DFT results

| formula | symmetry | case | functional | remark | result | experiment |
|---|---|---|---|---|---|---|
| tetragonal ZrTiZn | P4/mmm | - | HSE06 | - | calculated band-gap energy 0.0 eV | - |
| hexagonal Zn$_{3}$Si | P6$_{3}$/mmc | on the lattice of Cu3Si | r2SCAN-L | - | DOS near E$_{F}$ (about ±0.2 eV) 0.313 states/eV per atom | - |
| tetragonal PtPd$_{2}$Au | P4/mmm | - | WC | - | calculated band-gap energy 0.0 eV | - |
| orthorhombic ZnCd$_{4}$SeTe$_{4}$ | Imm2 | - | PET-OMat-S (machine-learned potential) | without LO-TO splitting | highest optical phonon frequency at Γ 175 cm^-1 | - |
| monoclinic LiVF$_{6}$ | C2/m | +2.4% uniaxial strain along [001] | r2SCAN+D3(BJ) | - | lowest zone-centre optic mode frequency (negative when imaginary) -38.87 cm^-1; orientationally averaged electronic relative permittivity ε$_{r}$,∞ 2.446; directionally averaged long-wavelength refractive index 1.564 | - |
| hexagonal ordered Hf$_{0.5}$Zr$_{0.5}$B$_{2}$ | P6/mmm | - | AM05 | - | cell volume per atom 10 Å³ per atom | - |
| monoclinic V$_{5}$Ni | P2/m | - | r²SCAN | - | unit cell dimension a 2.998 Å; b-axis lattice constant 4.184 Å; lattice parameter c 6.259 Å; theoretical density 6.827 g/cm^3; nearest-neighbor distance averaged over all atoms 2.505 Å; average bond length from Ni to its 8 closest atoms 2.540 Å | - |
| hexagonal CaBi | P6$_{3}$/mmc | - | LDA | - | cell volume per atom 33 Å³ per atom | - |
| hexagonal In$_{2}$GaAlO$_{6}$ | P-6m2 | at 20 GPa | r²SCAN | - | ΔV/V$_{0}$ -7.902 % | - |
| open-framework Si (Si24) | Cmcm | +2.25% shear strain between [010] and [001] | r²SCAN | without LO-TO splitting | highest optical phonon frequency at Γ 535 cm^-1 | unstrained Si (diamond cubic, Fd-3m): highest zone-centre phonon 520.4 cm⁻¹ (Raman spectroscopy) |
| Sc2YAl3N6 | P3m1 | - | r²SCAN | - | harmonic mean of the directional hole effective masses 0.458 m₀ | - |
| monoclinic ordered Cs$_{0.2}$K$_{0.8}$H | C2/m | -0.5% biaxial strain in the (001) plane | PBEsol | without LO-TO splitting | highest optical phonon frequency at Γ 754 cm^-1 | - |
| monoclinic Si$_{2}$S$_{3}$O | C2 | +3% biaxial strain in the (010) plane, other dimensions held | HSE12s | - | lowest zone-centre optic mode frequency (negative when imaginary) 93.51 cm^-1 | - |
| ZnTe | P6422 | - | GLLB-SC | - | calculated band-gap energy 0.7 eV | ZnTe (cubic, F-43m): band gap 2.2 eV (298 K) |
| tetragonal CoRhPt$_{4}$Al$_{6}$ | I4/mmm | - | PBEsol | - | elastic constant C$_{33}$ 196.5 GPa; elastic constant C$_{44}$ 89.39 GPa; ν$_{VRH}$ 0.352; aggregate compressional wave velocity V$_{P}$ 4.844 km/s; polycrystalline transverse sound velocity 2.316 km/s; θ$_{D}$ from the mean sound velocity 324.0 K | - |
| tetragonal In$_{4}$AlP$_{4}$As | I-4m2 | - | PET-OMAD-S (machine-learned potential) | - | K$_{0}$ 66 GPa | - |